Calculated properties

r2SCAN+rVV10 predicts that trigonal Al2InSb3 (P3m1) has a formation energy of -0.21 eV per atom.
r2SCAN meta-GGA predicts that rhombohedral IO6Rb3Sr (R-3c) has a formation energy of -1.59 eV per atom.
r2SCAN meta-GGA gives CaMg(AsO4)(OH) (P212121) a formation energy of -2.30 eV per atom.
r2SCAN meta-GGA predicts that NiPb2Bi2 (P4bm) has a formation energy of 0.06 eV per atom.
HSE06 hybrid DFT predicts that rhombohedral ordered Ga0.5Al1.5O3 (R3) has a formation energy of -2.84 eV per atom.
r2SCANh predicts that AlAs has a formation energy of -0.66 eV per atom. As measured, AlAs (F-43m) has a formation enthalpy of -27.8 kcal/mol (298 K).
r2SCAN meta-GGA predicts that monoclinic Na2O4SiZn (Pc) has a formation energy of -2.35 eV per atom.
DFT (PBEsol) predicts that La6IrGa2 (P-62m) has a formation energy of -0.45 eV per atom.
r2SCAN+rVV10 gives 1T-SSeTi (P3m1) a formation energy of -1.41 eV per atom.
r2SCAN meta-GGA gives orthorhombic Ba5O2Sb2 (Pbam) a formation energy of -2.00 eV per atom.
r2SCAN meta-GGA gives rhombohedral Ag2Lu4Na3O10Y (R-3m) a formation energy of -2.81 eV per atom.
r2SCAN meta-GGA predicts that tetragonal Co3GeRh4 (I4/mmm) has a formation energy of -0.11 eV per atom.
r2SCAN meta-GGA predicts that TiTa2O7 (Ima2) has a formation energy of -3.12 eV per atom.
r2SCAN meta-GGA predicts that Ruddlesden-Popper Ba2O4Zr (I4/mmm) has a formation energy of -3.38 eV per atom.
HSE06 hybrid DFT gives monoclinic Ca3Mn8O16Sr (Pm) a formation energy of -2.24 eV per atom.
r2SCAN meta-GGA predicts that La3ZnO6 (Cmc21) has a formation energy of -3.02 eV per atom.
r2SCAN+rVV10 predicts that Cs3Pt2 (R-3) has a formation energy of 0.05 eV per atom.
r2SCAN meta-GGA predicts that thenardite-type Cd2O4Si has a formation energy of -2.07 eV per atom.
HSE06 hybrid DFT gives monoclinic AuCa8Gd15O32 (C2/m) a formation energy of -3.16 eV per atom.
r2SCAN meta-GGA predicts that orthorhombic AlFe2HRu2SiTi2 (Pmmm) has a formation energy of -0.47 eV per atom.
r2SCAN meta-GGA predicts that monoclinic O6Sn5 (P21) has a formation energy of -1.50 eV per atom.
r2SCAN+U predicts that monoclinic Cu2Ga4O7 (C2/m) has a formation energy of -1.80 eV per atom.
r2SCAN+rVV10 predicts that triclinic F5KSb (P1) has a formation energy of -2.76 eV per atom.
HSE06+D3 gives rhombohedral CaGa2Te4 (R-3m) a formation energy of -0.71 eV per atom.
r2SCAN meta-GGA predicts that ZrCo (Cmcm) has a formation energy of -0.21 eV per atom. In the lab, ZrCo (Pm-3m) shows a formation enthalpy of -71.6 kJ/mol, or -0.371 eV/atom (298 K, direct synthesis calorimetry).
r2SCAN meta-GGA predicts that cubic Au8Hf7In8Sc (F-43m) has a formation energy of -0.54 eV per atom.
r2SCAN+rVV10 gives stannite-type Cu2HgSnTe4 a formation energy of -0.16 eV per atom.
r2SCAN+rVV10 gives hexagonal MoSe6W2 (P63/mcm) a formation energy of -0.66 eV per atom.
r2SCAN meta-GGA predicts that NaPb8Sn18HTe27 (Cm) (no spin) has a formation energy of -0.33 eV per atom.
r2SCAN meta-GGA gives orthorhombic AgCsKO4P (Pnma) a formation energy of -2.00 eV per atom.
HSE06 hybrid DFT predicts that orthorhombic GeO3Tl2 (Cmc21) has a formation energy of -1.18 eV per atom.
DFT (PBEsol) gives L12 PbPd3 a formation energy of -0.30 eV per atom. Measurements on PbPd3 (Pm-3m) find a formation enthalpy of -118.4 kJ/mol (high-temperature direct synthesis calorimetry).